1. ordered Sn₀.₅Ge₀.₅ (C2/m), (100) surface, 10.7-Å-thick slab: PBE (remark: doubtful) mean density of states in a window of roughly ±0.2 eV centred on EF 0.364 states/eV per atom
2. Hf-Cu-Al compound Hf₂CuAl₃ (Cm): PBE mean density of states in a window of roughly ±0.2 eV centred on EF 0.359 states/eV per atom
3. NbPS (Immm), (001) surface, 6.0-Å-thick slab: PBE mean density of states in a window of roughly ±0.2 eV centred on EF 0.473 states/eV per atom
4. Li, film with its surfaces parallel to the (0001) planes, approx. thickness 10 Å, Ag instead of the outermost Li: r²SCAN mean density of states in a window of roughly ±0.2 eV centred on EF 0.350 states/eV per atom
5. molybdenum nickel silicide MoNiSi (F-43m), (110) surface, 5.9-Å-thick slab: BLYP mean density of states in a window of roughly ±0.2 eV centred on EF 0.817 states/eV per atom, spin polarization around the Fermi energy 43.19 %, highest spin magnetic moment among all atomic sites 0.775 μ_B
6. SrCd (Pm-3m), (110) surface, 16.9 Å film: r²SCAN mean density of states in a window of roughly ±0.2 eV centred on EF 0.831 states/eV per atom
7. CsCl-type IrAl, (110) surface, 4.2-Å-thick slab: PBE mean density of states in a window of roughly ±0.2 eV centred on EF 0.730 states/eV per atom
8. MoGeSi (I4mm): PW91 mean density of states in a window of roughly ±0.2 eV centred on EF 0.122 states/eV per atom
9. calcium cobalt arsenide CaCo₂As₂ (I4/mmm): r²SCAN mean density of states in a window of roughly ±0.2 eV centred on EF 0.467 states/eV per atom, spin polarization around the Fermi energy 12.34 %, highest spin magnetic moment among all atomic sites 0.880 μ_B [experiment: ordered moment = 0.37 μB (for Co, 10 K, saturation magnetisation)]
10. sodium lithium indium antimonide Na₂Li₄InSb (R-3m), (10-10) surface, 6.9-Å-thick slab: PBE mean density of states in a window of roughly ±0.2 eV centred on EF 0.393 states/eV per atom
11. ZnGeSb₂ (P-4m2): rev-vdW-DF2 mean density of states in a window of roughly ±0.2 eV centred on EF 0.436 states/eV per atom
12. D019 Zr₃Al: r²SCAN mean density of states in a window of roughly ±0.2 eV centred on EF 0.782 states/eV per atom
13. NbSiC2 (P63mc): PBE mean density of states in a window of roughly ±0.2 eV centred on EF 0.423 states/eV per atom
14. Ti5Nb (Cm): PBE mean density of states in a window of roughly ±0.2 eV centred on EF 1.292 states/eV per atom
15. Hf2RuNi (P4/mmm), (110) surface, 6.8 Å film: PBEsol mean density of states in a window of roughly ±0.2 eV centred on EF 0.755 states/eV per atom
16. Hf-Pd-Bi compound HfPdBi (I4mm): PBE mean density of states in a window of roughly ±0.2 eV centred on EF 0.482 states/eV per atom, mean Fermi speed 5.304 10⁵ m/s
17. beta-MoB₂ (R-3m), (11-20) surface, 6.0-Å-thick slab: PBEsol mean density of states in a window of roughly ±0.2 eV centred on EF 0.446 states/eV per atom
18. platinum germanide PtGe, film with its surfaces parallel to the (010) planes, approx. thickness 7 Å, Pd instead of the outermost Pt: WC mean density of states in a window of roughly ±0.2 eV centred on EF 0.402 states/eV per atom
19. fluorite-type Al₂Cu: rSCAN mean density of states in a window of roughly ±0.2 eV centred on EF 0.269 states/eV per atom, mean Fermi speed 11.91 10⁵ m/s
20. face-centered cubic Ru, (001) surface, 21.0-Å-thick slab: PBE mean density of states in a window of roughly ±0.2 eV centred on EF 1.299 states/eV per atom
21. hafnium tungsten nitride HfWN₂ (P-3m1), (10-10) surface, 10.1-Å-thick slab: PBEsol mean density of states in a window of roughly ±0.2 eV centred on EF 0.334 states/eV per atom
22. NaCl-type LuSe, (110) surface, 11.9-Å-thick slab: PBE mean density of states in a window of roughly ±0.2 eV centred on EF 0.539 states/eV per atom
23. Ag-Cu-Sn compound Ag₂CuSn (Pmmn), (100) surface, 4.7-Å-thick slab: PBE (remark: doubtful) mean density of states in a window of roughly ±0.2 eV centred on EF 0.406 states/eV per atom
24. tantalum vanadium carbide Ta₃V₂C₅ (Immm), (001) surface, 23.0-Å-thick slab: PBE mean density of states in a window of roughly ±0.2 eV centred on EF 0.523 states/eV per atom